Calculated properties

PBEsol predicts that Co3Si in P6_3/mmc, #194 (ferromagnetic (0001) sheets with alternating magnetization) has an electronic DOS in a window of about ±0.2 eV centered on the Fermi energy of 1.073 states/eV per atom, a highest spin magnetic moment among all atomic sites of 0.002 Bohr magnetons and an energy difference ΔE relative to the calculation started from ferromagnetic (FM) order of -17.66 meV per Co atom.
r²SCAN gives a sheet of TaSe2 (tantalum(IV) selenide) an electronic DOS in a window of about ±0.2 eV centered on the Fermi energy of 0.592 states/eV per atom.
PBEsol gives LuH2 (lutetium dihydride) in Fm-3m, #225 (lattice fixed to that of LaH2) an electronic DOS in a window of about ±0.2 eV centered on the Fermi energy of 0.252 states/eV per atom, an average electron speed at the Fermi level of 6.167 10⁵ m/s, a Voigt–Reuss–Hill shear modulus of 27.93 GPa, a Young's modulus (Voigt–Reuss–Hill average) of 52.25 GPa, a stiffness matrix element C11 of 55.26 GPa and a stiffness matrix element C12 of -4.50 GPa.
PBEsol gives Ti3Pb in P6_3/mmc, #194 (lattice fixed to that of Ti3Sn) an electronic DOS in a window of about ±0.2 eV centered on the Fermi energy of 1.063 states/eV per atom.
LDA predicts that fcc palladium has an electronic DOS in a window of about ±0.2 eV centered on the Fermi energy of 2.246 states/eV per atom and an average electron speed at the Fermi level of 2.815 10⁵ m/s.
PBE predicts that Zr2HfCN2 in P3m1, #156 (lattice fixed to that of Ti2HfCN2) has an electronic DOS in a window of about ±0.2 eV centered on the Fermi energy of 0.250 states/eV per atom.
PBEsol gives BiVTe4 in Cmmm, #65 (at 0.5 gigapascals) an electronic DOS in a window of about ±0.2 eV centered on the Fermi energy of 0.926 states/eV per atom, a spin polarization near the Fermi level of 34.50 % and a highest spin magnetic moment among all atomic sites of 1.366 Bohr magnetons.
r²SCAN gives Fe2Ni in I4/mmm an electronic DOS in a window of about ±0.2 eV centered on the Fermi energy of 0.639 states/eV per atom, an average electron speed at the Fermi level of 4.522 10⁵ m/s, a spin polarization near the Fermi level of -59.56 % and a highest spin magnetic moment among all atomic sites of 2.773 Bohr magnetons.
WC gives PtCu6 in R-3m (at 2.5 GPa) an electronic DOS in a window of about ±0.2 eV centered on the Fermi energy of 0.329 states/eV per atom.
r²SCAN gives ordered TiSi0.5Ge0.5 in P2/m, #10 (under biaxial strain of +3% in the (001) plane, other dimensions fixed) an electronic DOS in a window of about ±0.2 eV centered on the Fermi energy of 0.508 states/eV per atom.
rVV10 predicts that AuInSeTe in R3m, #160 (uniaxial strain ∥ [0001]: +2.4%) has an electronic DOS in a window of about ±0.2 eV centered on the Fermi energy of 0.237 states/eV per atom and an average electron speed at the Fermi level of 4.355 10⁵ m/s.
SCAN gives SbBN2 in P3m1 an electronic DOS in a window of about ±0.2 eV centered on the Fermi energy of 0.223 states/eV per atom and an average electron speed at the Fermi level of 4.623 10⁵ m/s.
PBE predicts that LaBiTi2O6 in R32, #155 (at 7.5 gigapascals) has an electronic DOS in a window of about ±0.2 eV centered on the Fermi energy of 0.377 states/eV per atom.
PBE gives CdBi2O6 in C2/m (remark: doubtful) an electronic DOS in a window of about ±0.2 eV centered on the Fermi energy of 0.056 states/eV per atom.
PBE+D2 predicts that V2O5 in I4/mmm (at 16 GPa) has an electronic DOS in a window of about ±0.2 eV centered on the Fermi energy of 0.251 states/eV per atom.
PBEsol predicts that NaLiBa6N2 in P-6m2, #187 has an electronic DOS in a window of about ±0.2 eV centered on the Fermi energy of 0.770 states/eV per atom.
PBE predicts that Li2AuGa in F-43m has an electronic DOS in a window of about ±0.2 eV centered on the Fermi energy of 0.292 states/eV per atom and an average electron speed at the Fermi level of 10.44 10⁵ m/s.
revPBE gives Mo2Ru in Fm-3m an electronic DOS in a window of about ±0.2 eV centered on the Fermi energy of 1.145 states/eV per atom and an average electron speed at the Fermi level of 4.132 10⁵ m/s.
LDA predicts that SrZrC2I2 in Cm (+0.8% biaxial strain in the (001) plane) has an electronic DOS in a window of about ±0.2 eV centered on the Fermi energy of 0.349 states/eV per atom, a ΔE vs. the undeformed cell of 0.753 meV/atom and an average in-plane stress (tensile positive) of 0.718 GPa.
r²SCAN gives Co (cobalt metal) in Fm-3m, #225 (initial structure: fcc) an electronic DOS in a window of about ±0.2 eV centered on the Fermi energy of 0.659 states/eV per atom, an average electron speed at the Fermi level of 5.337 10⁵ m/s, a spin polarization near the Fermi level of -63.05 % and a highest spin magnetic moment among all atomic sites of 1.854 Bohr magnetons. When Co (cubic close-packed (fcc), nanocrystalline, Fm-3m) is measured, the ordered moment is 1.8 μB (film, 21.6 nm, for Co, 300 K, SQUID magnetometry).
SCAN gives β-elemental tin in I4_1/amd, #141 an electronic DOS in a window of about ±0.2 eV centered on the Fermi energy of 0.455 states/eV per atom and an average electron speed at the Fermi level of 13.27 10⁵ m/s.
LDA predicts that LaNi2Ge2 in I4/mmm, #139 (uniaxial strain ∥ [001]: +1%) has an electronic DOS in a window of about ±0.2 eV centered on the Fermi energy of 0.789 states/eV per atom.
LDA gives rutile vanadium(IV) oxide in P4_2/mnm, #136 an electronic DOS in a window of about ±0.2 eV centered on the Fermi energy of 0.767 states/eV per atom, a highest spin magnetic moment among all atomic sites of 0.000 Bohr magnetons and a spin polarization near the Fermi level of 38.37 %.
PBE predicts that rock-salt InN in Fm-3m (-1.5% biaxial strain in the (001) plane) has an electronic DOS in a window of about ±0.2 eV centered on the Fermi energy of 0.018 states/eV per atom, a ΔE vs. the undeformed cell of 5.008 meV/atom and an average in-plane stress (tensile positive) of -4.268 GPa.
LAK predicts that ordered W0.5Mo0.5N in P-6m2, #187 has an electronic DOS in a window of about ±0.2 eV centered on the Fermi energy of 0.437 states/eV per atom.
PBE predicts that MnCoSb2As2 in Pm, #6 (at 12 gigapascals) has an electronic DOS in a window of about ±0.2 eV centered on the Fermi energy of 0.555 states/eV per atom, a spin polarization near the Fermi level of -52.52 % and a highest spin magnetic moment among all atomic sites of 0.798 Bohr magnetons.
PBEsol gives TiNbN2 in P4/mmm, #123 (uniaxial strain ∥ [001]: -0.8%) (remark: doubtful: the k-mesh, or the interpolation on it, may be too coarse) an electronic DOS in a window of about ±0.2 eV centered on the Fermi energy of 0.455 states/eV per atom and an average electron speed at the Fermi level of 7.786 10⁵ m/s.
r²SCAN predicts that face-centered cubic platinum has an electronic DOS in a window of about ±0.2 eV centered on the Fermi energy of 1.726 states/eV per atom, an average electron speed at the Fermi level of 4.337 10⁵ m/s, a Voigt–Reuss–Hill shear modulus of 53.71 GPa, a Young's modulus (Voigt–Reuss–Hill average) of 151.3 GPa, a stiffness matrix element C11 of 332.1 GPa and a stiffness matrix element C12 of 246.1 GPa. In the lab, Pt (Fm-3m) shows a shear modulus of 64.2 GPa (pure, drawn), a Young's modulus of 168 GPa (isotropic), a C11 of 347 GPa (cubic, single crystal, 298 K) and a C12 of 250.7 GPa (single crystal, 300 K).
LAK predicts that FeB-type titanium monosilicide in Pnma, #62 (uniaxial strain ∥ [010]: +1.6%) has an electronic DOS in a window of about ±0.2 eV centered on the Fermi energy of 0.261 states/eV per atom.
r²SCAN+rVV10 predicts that HfZrNbSe6 in P3m1, #156 has an electronic DOS in a window of about ±0.2 eV centered on the Fermi energy of 0.304 states/eV per atom.
r²SCAN predicts that ZrIr4Hg in F-43m, #216 (lattice fixed to that of ZrIr4In) has an electronic DOS in a window of about ±0.2 eV centered on the Fermi energy of 0.841 states/eV per atom.
PBE gives Mn3Fe3GaGe in P4mm, #99 (+2.25% isotropic strain within the (001) plane) an electronic DOS in a window of about ±0.2 eV centered on the Fermi energy of 0.791 states/eV per atom, a spin polarization near the Fermi level of 24.32 %, a highest spin magnetic moment among all atomic sites of 2.123 Bohr magnetons, a ΔE vs. the undeformed cell of 5.077 meV/atom and an average in-plane stress (tensile positive) of 2.484 GPa.